Ag$_2$Ba$_2$PAs (No. 187) was studied in PBE+D3, where its bulk modulus K equals 47 GPa. Within GGA-PBEsol, AlIn$_2$PSb$_2$ (No. 119) is found to have a bulk modulus K of 53 GPa. PdFe (No. 166) was studied in PET-OMat-S (machine-learned potential), where its bulk modulus K equals 158 GPa. Within LDA, SnPbS$_2$ (No. 123) is found to have a bulk modulus K of 65 GPa. Within PET-MAD-S 1.6 (machine-learned potential), Al$_2$Ga$_3$As$_4$Sb (No. 160) is found to have a bulk modulus K of 61 GPa. Within SevenNet-0 (machine-learned potential), HfSe$_2$ (No. 14) is found to have a bulk modulus K of 58 GPa. Cd4MnSe5 (R3m) was studied in MACE-MPA-0 (machine-learned potential), where its bulk modulus K equals 41 GPa. In experiments on TiC (Fm-3m), the bulk modulus is 242 GPa (NaCl structure, from elastic constants). Within GGA-PBE, rock-salt TiC (No. 225) is found to have a bulk modulus K of 254 GPa. NiCu4Al7 (Pmmm) was studied in MACE-MPA-0 (machine-learned potential), where its bulk modulus K equals 102 GPa. Experimentally, NbP (I41md) has a bulk modulus of 207 GPa (synchrotron XRD in a diamond anvil cell). NbP (No. 109) was studied in GGA-PBEsol, where its bulk modulus K equals 202 GPa. AlInSe$_3$ (No. 194) was studied in PET-OMat-S (machine-learned potential), where its bulk modulus K equals 60 GPa. InNb$_3$N$_4$ (No. 221) was studied in MACE-MPA-0 (machine-learned potential), where its bulk modulus K equals 292 GPa.